{"formula": "Si4Se", "sg": "Cmcm, #63", "xc": "r²SCAN+rVV10", "volume [Å^3/atom]": 22}
{"formula": "Fe2AsP3(010)", "sg": "Pm, #6", "case": "spin-paired calculation", "xc": "r²SCAN+rVV10", "surface energy σ [J/m^2]": 2.1}
{"formula": "Cs2B12H12 (cesium dodecaborate)", "sg": "Fm-3, #202", "xc": "r2SCAN", "G [GPa]": 5, "Young's modulus [GPa]": 13}
{"formula": "ReZnSiO2N2(001)", "sg": "Cm, #8", "xc": "PBEsol", "remark": "may be polar", "surface energy σ [J/m^2]": 1.5}
{"formula": "Cd2SbN3", "sg": "Cmc21", "xc": "r²SCAN+rVV10", "E_form [eV atom⁻¹]": 0.2}
{"formula": "Bi2Rh3Te", "sg": "Cmcm, #63", "xc": "r2SCAN", "E_form [eV atom⁻¹]": -0.2}
{"formula": "SiO5S", "sg": "C2/c, #15", "xc": "r2SCAN", "E_form [eV atom⁻¹]": -1.9}
{"formula": "Th2Fe2I", "sg": "P63/mmc", "xc": "r2SCAN", "G [GPa]": 25, "Young's modulus [GPa]": 66}
{"formula": "LaPd2Sb2", "sg": "P4/nmm", "case": "(112) surface", "xc": "r2SCAN", "surface energy σ [J/m^2]": 0.7}
{"formula": "MoMgBa2O6", "sg": "Fm-3m, #225", "xc": "r2SCAN", "electronic contribution to the dielectric constant from r2SCAN": 4.53}
{"formula": "AlFe2B2", "sg": "P4/mbm, #127", "measured": "AlFe2B2 (Cmmm): bulk modulus = 162.4 GPa (298 K, mechanical resonance)", "xc": "r2SCAN", "incompressibility [GPa]": 256}
{"formula": "Mg4N2S", "sg": "Pnma, #62", "xc": "r²SCAN+rVV10", "crystallographic density Dx [g cm⁻³]": 2.88, "energy relative to competing phases [meV atom⁻¹]": 45, "cohesive energy of the solid [eV atom⁻¹]": 3.97}